DFT results

Calculations on Sc$_5$In$_3$N$_8$ (space group Pmmm) with DFT-HSE06 yield a calculated lowest direct bandgap of 1.856 eV. Calculations on LaLu3N2Se2F2 (space group Cm) (+1% biaxial strain in the (010) plane) with DFT-HSE06 yield a calculated lowest direct bandgap of 2.646 eV. Calculations on Mg$_5$Se$_4$Te (space group R3m) with DFT-HSE06 yield a calculated lowest direct bandgap of 2.401 eV. Calculations on GaAl$_2$As$_2$Sb (space group I$\bar{4}$m2) (+1.5% uniaxial deformation along [100]) with GW (G0W0 from PBEsol) yield a calculated lowest direct bandgap of 1.648 eV. With DFT-HSE06, we obtain for LaLu$_3$O$_6$ (space group R3) (same cell size and shape as LaY$_3$O$_6$) a calculated lowest direct bandgap of 5.536 eV. Calculations on CdZn$_4$Se$_5$ (space group R3m) (-2.25% isotropic strain within the (0001) plane) with DFT-HSE06 yield a calculated lowest direct bandgap of 1.839 eV, a strain energy E$_s$ of 9.135 meV/atom and a mean biaxial stress (tension positive) of -2.754 GPa. As measured, Cd0.2Zn0.8Se (alloy, zincblende, F-43m) has a band gap of 2.37 eV (film, 300 K, spectroscopic ellipsometry). With HSEsol, we obtain for Rb$_2$SeI$_6$ (space group Fm$\bar{3}$m) a calculated lowest direct bandgap of 1.836 eV. Calculations on polar orthorhombic hafnium oxide (space group Pca2$_1$) with MN12-SX yield a calculated lowest direct bandgap of 6.473 eV. Measurements on HfO2 (monoclinic, P21/c) find a smallest direct gap of 5.61 eV (powder, 300 K, diffuse reflectance). Calculations on Sc2GaN3 (space group I4/mmm) (+1% biaxial strain in the (001) plane) with DFT-HSE06 yield a calculated lowest direct bandgap of 1.590 eV, a strain energy E$_s$ of 2.431 meV/atom and a mean biaxial stress (tension positive) of 3.544 GPa. Calculations on Na$_2$H$_2$ClF$_3$ (space group Pm) (+4.5% isotropic strain within the (001) plane) with sX-LDA yield a calculated lowest direct bandgap of 5.586 eV. With DFT-HSE06, we obtain for AgCuAl$_2$Se$_4$ (space group I$\bar{4}$2m) a calculated lowest direct bandgap of 1.784 eV. With HSEsol, we obtain for InAl$_3$Ga$_2$N$_6$ (space group Cm) a calculated lowest direct bandgap of 3.676 eV.